| formula | space group | case | experiment | method | remark | result |
|---|---|---|---|---|---|---|
| Sn$_3$VS$_8$ | P2/m, No. 10 | -0.75% uniaxial strain along [100] | - | PBE+D3(BJ) | - | DOS near E$_F$ (about ±0.4 eV) 0.319 states/eV per atom; DOS spin polarization near E$_F$ 50.28 %; maximum local spin moment 0.767 Bohr magnetons; strain energy per atom 0.441 meV per atom; tension-positive uniaxial stress -0.891 GPa |
| Sn$_2$CuCoNb$_2$ | P3m1, No. 156 | +1.5% uniaxial strain along [1-100] | - | RPBE | - | theoretical E$_g$ 0.00 eV |
| Ba$_5$Si$_3$ | I4/mcm, No. 140 | - | Ba5Si3 (P4/ncc): formation enthalpy -339.2 kJ/mol, or -0.4394 eV/atom (powder, Knudsen effusion vapour pressures) | MACE-MPA-0 (machine-learned potential) | - | E$_{form}$ -0.33 eV per atom |
| Zn$_3$CdO$_4$ | Cm, No. 8 | +2% biaxial strain in the (100) plane, other dimensions held | Zn3CdO4 (alloy, P63mc): band gap 2.46 eV (film, near-band-edge luminescence) | HSE06@PBE | - | theoretical minimum direct energy gap 1.891 eV |
| Ga2AlN3 | P3m1 | +3% uniaxial strain along [11-20], other dimensions held | - | DFT-PBE | - | directionally averaged hole effective mass (harmonic mean) 0.483 mₑ |
| MoSSe | - | two-dimensional structure, +2% biaxial strain in its plane | - | DFT-r2SCAN | without LO-TO splitting | highest phonon wavenumber at q = 0 (without LO–TO splitting) 417 cm-1 |
| tungsten diphosphide | C2/m, No. 12 | - | volume 14.60 Å³/atom (diffraction) | PET-OMat-S (machine-learned potential) | - | volume per atom 14.9 Å3/atom |
| LiHg3 | P63/mmc | +2.4% biaxial strain in the (0001) plane | - | DFT-PBEsol | - | DOS near E$_F$ (about ±0.2 eV) 0.296 states/eV per atom; average in-plane normal stress (+ tensile, − compressive) 0.949 GPa |